[HISS] ordered PbSe₀.₅Te₀.₅ (I4₁/amd): computed direct gap E_g,dir = 0.912 eV [measured: PbSe0.5Te0.5 (alloy, Fm-3m): band gap 0.3 eV (300 K, optical gap)]
[r2SCAN] ZnInGeAs₃ (Cm), (010) facet, film 8.2 angstroms in thickness: computed direct gap E_g,dir = 0.694 eV
[HISS] LuSeO3Cl (Pnma), (010) surface, 6.8 Å film: computed direct gap E_g,dir = 7.044 eV
[MGGAC] CdTe (Pnma), (001) facet, film 7.7 angstroms in thickness (remark: doubtful: the cells may differ in a second way, such as a distortion that only some of them made, so their differences needn't come from the stated change): computed direct gap E_g,dir = 2.384 eV [measured: bulk CdTe (F-43m): band gap 1.44 eV (298 K)]
[r2SCAN+D3(BJ)] ordered In₀.₅Ga₀.₅Se (Imm2), sheet, 1 layer thick: computed direct gap E_g,dir = 2.250 eV
[HISS+SOC] Pb₃S₂I₂ (C2/m), (110) facet, film 12.3 angstroms in thickness: computed direct gap E_g,dir = 2.261 eV
[HSE06] SrTa₂O₆ (P3̄1m), (101̄1) facet, film 10.4 angstroms in thickness: computed direct gap E_g,dir = 6.077 eV [measured: bulk SrTa2O6 (orthorhombic, Pnma): band gap 4.4 eV]
[HISS] In2HfSiO7 (Cm), (010) surface, 8.8 Å film: computed direct gap E_g,dir = 5.205 eV